DFT-PBEsol run on Zr₃Ir₆FeCo₂ (C2/m, No. 12) (remark: not the ground state) finished: E_form = -0.53 eV atom⁻¹
DFT-r2SCAN run on BaRaPd₂O₆ (P3m1, No. 156) finished: mass density = 7.213 g/cm3, nearest-neighbor distance averaged over all atoms = 2.175 Å, length of lattice vector a = 5.793 Å, c = 5.324 Å, Ba-site bond length averaged over the 3 nearest neighbours = 2.803 Å
DFT-r2SCAN run on NbPd₂P₂ (P-3m1, No. 164) finished: average DOS within approximately ±0.2 eV of the Fermi level = 0.519 states/eV per atom, ħω_p (directional average) = 4.989 eV, ħω_p,ab = 4.680 eV, c-axis Drude plasma frequency = 5.557 eV, orientation-averaged ρλ product = 11.51 10⁻¹⁶ Ω m², resistivity–mean free path product in the basal plane = 12.86 10⁻¹⁶ Ω m²
DFT-HSE06 run on ZnGa2GeN4 (I-42m), on the lattice of ZnAl2GeN4 finished: calculated band-gap energy = 3.33 eV [measured: unstrained ZnGa2GeN4 (alloy, P63mc): band gap = 3.02 eV]
DFT-r2SCAN run on CaYAu₂Ga₄ (Amm2, No. 38) finished: length of lattice vector a = 6.641 Å, lattice parameter b = 4.494 Å, c = 10.29 Å, mass density = 8.670 g/cm3, nearest-neighbor distance averaged over all atoms = 2.736 Å
HISS run on B₃P₂N (P3m1, No. 156) finished: C13 = 63.67 GPa, C33 = 585.6 GPa, C44 = 179.0 GPa, ν_VRH = 0.195, calculated Vickers hardness (empirical relation) = 25.12 GPa, polycrystalline longitudinal sound velocity = 11.81 km s⁻¹
DFT-r2SCAN run on Mn₂FeZn (P4/mmm, No. 123) (remark: doubtful: it relaxed to a cell whose proportions differ from the given one's by over 8%) finished: lowest zone-centre optic mode frequency (negative when imaginary) = 175.9 cm⁻¹
HSEsol run on CuIn₄AlTe₈ (P-42m, No. 111) (remark: without LO-TO splitting) finished: highest phonon wavenumber at q = 0 (without LO–TO splitting) = 323 cm⁻¹
DFT-r2SCAN run on SnPbGe4S2Te4 (Cm), +3% biaxial strain in the (001) plane, other dimensions held (remark: without LO-TO splitting) finished: highest phonon wavenumber at q = 0 (without LO–TO splitting) = 217 cm⁻¹
SevenNet-l3i5 (machine-learned potential) run on MgFe₂SiP (I4mm, No. 107) finished: C44 = 39.55 GPa, ν_VRH = 0.364, polycrystalline longitudinal sound velocity = 6.803 km s⁻¹, S-wave velocity of the polycrystalline material = 3.143 km s⁻¹, θD from the mean sound velocity = 441.7 K
DFT-r2SCAN run on LaRhGe (P-6m2, No. 187) finished: average DOS within approximately ±0.2 eV of the Fermi level = 0.927 states/eV per atom, average electron speed at the Fermi level = 3.552 10⁵ m/s, ħω_p (directional average) = 4.330 eV, ħω_p,ab = 4.716 eV, c-axis Drude plasma frequency = 3.431 eV, orientation-averaged ρλ product = 12.09 10⁻¹⁶ Ω m²
DFT-HSE06 run on AlBNP (P3m1, No. 156), under uniaxial strain of -3% in the [1-100] direction, other dimensions fixed finished: calculated band-gap energy = 1.74 eV
DFT-PBEsol run on Mg₂Ir₃Zn₃ (Amm2, No. 38) (remark: without LO-TO splitting) finished: highest phonon wavenumber at q = 0 (without LO–TO splitting) = 355 cm⁻¹
DFT-PBEsol run on SrAlGaB₂O₇ (R3, No. 146), +3% equibiaxial strain in (0001), other strain components zero (remark: without LO-TO splitting) finished: highest phonon wavenumber at q = 0 (without LO–TO splitting) = 1215 cm⁻¹
vdW-DF-cx run on Zr₆CN₅ (P-3m1, No. 164), same cell size and shape as Ti₆CN₅ finished: average DOS within approximately ±0.4 eV of the Fermi level = 0.241 states/eV per atom
DFT-HSE06 run on KAsF₆ (R-3, No. 148), +3% uniaxial strain parallel to [0001] finished: calculated band-gap energy = 8.13 eV
vdW-DF2 run on Y₂ZnAlC (P4/mmm, No. 123) finished: cell volume per atom = 20.4 Å³ per atom
v2-sregTM run on Mg2TiO4 (P-3m1) finished: calculated lowest direct bandgap = 4.563 eV
DFT-r2SCAN run on LaZnSi (P-6m2), +2% biaxial strain in the (0001) plane finished: cell volume per atom = 23.2 Å³ per atom
revTPSS run on Sr₂CaLaIr (P4/mmm, No. 123) finished: cell volume per atom = 39.7 Å³ per atom
DFT-r2SCAN run on YCo₂P₂ (I4/mmm, No. 139), -2.4% equibiaxial strain in (100), other strain components zero (remark: without LO-TO splitting) finished: highest phonon wavenumber at q = 0 (without LO–TO splitting) = 438 cm⁻¹
DFT-r2SCAN run on PtAuCuZn (Pmmm, No. 47) finished: cell volume per atom = 14.3 Å³ per atom
DFT-PBEsol run on Sc₅AgSe₈ (F-43m, No. 216) finished: electron effective mass = 0.58 m_0
SevenNet-0 (machine-learned potential) run on ScInN2 (P4/nmm), -1.5% biaxial strain in the (001) plane finished: elastic strain energy = 5.360 meV per atom, average in-plane stress (σxx + σyy)/2 (tensile > 0) = -4.869 GPa
DFT-PBEsol run on Co3NiAl8 (Pm-3m) finished: average DOS within approximately ±0.4 eV of the Fermi level = 0.575 states/eV per atom, frequency of the highest optical mode at Γ in the computed cell = 342.3 cm⁻¹, alloy formation enthalpy from the Fm-3m parent compounds CoAl₂ and NiAl₂ = 0.377 meV per atom
r2SCAN0+SOC run on Bi₃SbO₂Se₄ (Cm, No. 8) finished: calculated band-gap energy = 1.52 eV
DFT-PBEsol run on Pt₂Au₃ (R-3m, No. 166), (0001)-plane biaxial strain: -2% (remark: without LO-TO splitting) finished: highest phonon wavenumber at q = 0 (without LO–TO splitting) = 162 cm⁻¹
MS2 run on TiTaAl₆ (P4/mmm, No. 123) finished: average DOS within approximately ±0.2 eV of the Fermi level = 0.271 states/eV per atom
PET-OMat-S (machine-learned potential) run on WMoTiC3 (P-6) finished: B0 = 299 GPa
WC run on ScCoNiB₂ (I-4m2, No. 119) finished: cell volume per atom = 9.9 Å³ per atom
vdW-DF-cx run on Ca₂MgTe₃ (Cc, No. 9) finished: cell volume per atom = 40.3 Å³ per atom
DFT-r2SCAN run on CoPdPt2N (P4/mmm) (remark: doubtful) finished: average DOS within approximately ±0.2 eV of the Fermi level = 0.752 states/eV per atom, spin polarisation near the Fermi level = -18.97 %